With r2SCAN+rVV10, we obtain for monoclinic Ba2SiSe4 [P21/m] (at 600 K) a lattice contribution to the thermal conductivity parallel to a of 0.45 W m-1 K-1, a lattice contribution to the b-axis thermal conductivity of 0.49 W m-1 K-1 and a κ_lat (c axis) of 0.52 W m-1 K-1. With r2SCAN+U, we obtain for triclinic CaFe2P4O14 [P-1] (at 300 K) a lattice contribution to the thermal conductivity parallel to a of 2.7 W m-1 K-1, a lattice contribution to the b-axis thermal conductivity of 2.9 W m-1 K-1 and a κ_lat (c axis) of 2.2 W m-1 K-1. With r2SCAN+rVV10, we obtain for monoclinic SnTe2Se6 [C2/m] (at 300 K) a lattice contribution to the thermal conductivity parallel to a of 2.1 W m-1 K-1, a lattice contribution to the b-axis thermal conductivity of 3.8 W m-1 K-1 and a κ_lat (c axis) of 1.9 W m-1 K-1. Calculations on monoclinic CuGeS3 [P21/m] (at 300 K) with r2SCAN+rVV10 (remark: metallic, and in good metals electrons carry most of the heat; the lattice part leaves out scattering by electrons, so may be too high) yield a lattice component of thermal conductivity (κ_l) of 6.1 W m-1 K-1, a k_L (no isotope scattering) of 6.2 W m-1 K-1, a lattice thermal conductivity at a grain size of 100 nm of 4.4 W m-1 K-1, a lattice heat diffusivity of 3.4 mm²/s, an isochoric heat capacity Cv of 1.81 MJ/(m³ K) and a heat-capacity-weighted relative anharmonic linewidth (% of phonon frequency) of 1.7. Calculations on FeOCl-type titanium nitride iodide (at 600 K) with r2SCAN+rVV10 yield a lattice contribution to the thermal conductivity parallel to a of 6.3 W m-1 K-1, a lattice contribution to the b-axis thermal conductivity of 6.6 W m-1 K-1 and a κ_lat (c axis) of 0.74 W m-1 K-1. Calculations on triclinic PdSi4P4 [P1] (at 300 K) with r2SCAN yield a lattice component of thermal conductivity (κ_l) of 12 W m-1 K-1, a k_L (no isotope scattering) of 12 W m-1 K-1, a lattice thermal conductivity at a grain size of 100 nm of 5.3 W m-1 K-1, a lattice heat diffusivity of 6.2 mm²/s, an isochoric heat capacity Cv of 1.91 MJ/(m³ K) and a heat-capacity-weighted relative anharmonic linewidth (% of phonon frequency) of 0.72. Calculations on hexagonal Mn2Ba2Sb2O [P63/mmc] (at 600 K) with r2SCAN+rVV10 yield a lattice contribution to the thermal conductivity parallel to a of 2.2 W m-1 K-1, a lattice contribution to the b-axis thermal conductivity of 2.2 W m-1 K-1 and a κ_lat (c axis) of 1.7 W m-1 K-1. With r2SCAN, we obtain for Co21Ga2B6 [Fm-3m] (at 600 K) (remark: metallic, and in good metals electrons carry most of the heat; the lattice part leaves out scattering by electrons, so may be too high) a lattice component of thermal conductivity (κ_l) of 2.1 W m-1 K-1, a k_L (no isotope scattering) of 2.2 W m-1 K-1, a lattice thermal conductivity at a grain size of 100 nm of 1.8 W m-1 K-1, a lattice heat diffusivity of 0.51 mm²/s, an isochoric heat capacity Cv of 4.10 MJ/(m³ K) and a heat-capacity-weighted relative anharmonic linewidth (% of phonon frequency) of 3.1. With r2SCAN, we obtain for rhombohedral ordered Hf0.5Zr0.5RhSb [R3m] (at 600 K) a lattice component of thermal conductivity (κ_l) of 6.7 W m-1 K-1, a k_L (no isotope scattering) of 6.8 W m-1 K-1, a lattice thermal conductivity at a grain size of 100 nm of 4.8 W m-1 K-1, a lattice heat diffusivity of 3.4 mm²/s, an isochoric heat capacity Cv of 1.98 MJ/(m³ K) and a heat-capacity-weighted relative anharmonic linewidth (% of phonon frequency) of 0.84. With r2SCAN+U, we obtain for rhombohedral InFe2BiO6 [R3] (at 300 K) a lattice contribution to the thermal conductivity parallel to a of 4.7 W m-1 K-1, a lattice contribution to the b-axis thermal conductivity of 4.7 W m-1 K-1 and a κ_lat (c axis) of 4.0 W m-1 K-1. With r2SCAN+rVV10, we obtain for orthorhombic Bi2Se3 [Pnma] (at 300 K) a lattice component of thermal conductivity (κ_l) of 0.92 W m-1 K-1, a k_L (no isotope scattering) of 0.92 W m-1 K-1, a lattice thermal conductivity at a grain size of 100 nm of 0.76 W m-1 K-1, a lattice heat diffusivity of 0.64 mm²/s, an isochoric heat capacity Cv of 1.42 MJ/(m³ K) and a heat-capacity-weighted relative anharmonic linewidth (% of phonon frequency) of 3.8. Experiment gives Bi2Se3 (R-3m) a thermal conductivity of 1.8 W/(m K) (300 K, less the electrons' part). Calculations on orthorhombic Ga3PSe3 [Pmn21] (at 600 K) with r2SCAN yield a lattice component of thermal conductivity (κ_l) of 3.3 W m-1 K-1, a k_L (no isotope scattering) of 3.4 W m-1 K-1, a lattice thermal conductivity at a grain size of 100 nm of 2.4 W m-1 K-1, a lattice heat diffusivity of 2.0 mm²/s, an isochoric heat capacity Cv of 1.71 MJ/(m³ K) and a heat-capacity-weighted relative anharmonic linewidth (% of phonon frequency) of 2.2. With r2SCAN, we obtain for rhombohedral Ir2Ba3O9 [R-3c] (at 300 K) a lattice contribution to the thermal conductivity parallel to a of 2.1 W m-1 K-1, a lattice contribution to the b-axis thermal conductivity of 2.1 W m-1 K-1 and a κ_lat (c axis) of 1.9 W m-1 K-1. With r2SCAN+U, we obtain for trigonal MnSrSeO6 [P312] (at 300 K) a lattice contribution to the thermal conductivity parallel to a of 14 W m-1 K-1, a lattice contribution to the b-axis thermal conductivity of 14 W m-1 K-1 and a κ_lat (c axis) of 6.5 W m-1 K-1. With r2SCAN, we obtain for rhombohedral Ca3TeO6 (calcium orthotellurate) [R-3] (at 300 K) a lattice contribution to the thermal conductivity parallel to a of 3.5 W m-1 K-1, a lattice contribution to the b-axis thermal conductivity of 3.5 W m-1 K-1 and a κ_lat (c axis) of 3.1 W m-1 K-1. Calculations on trigonal CrLaSeO6 [P-31c] (at 300 K) with r2SCAN+U yield a lattice component of thermal conductivity (κ_l) of 7.1 W m-1 K-1, a k_L (no isotope scattering) of 7.1 W m-1 K-1, a lattice thermal conductivity at a grain size of 100 nm of 5.4 W m-1 K-1, a lattice heat diffusivity of 2.9 mm²/s, an isochoric heat capacity Cv of 2.41 MJ/(m³ K) and a heat-capacity-weighted relative anharmonic linewidth (% of phonon frequency) of 1.1.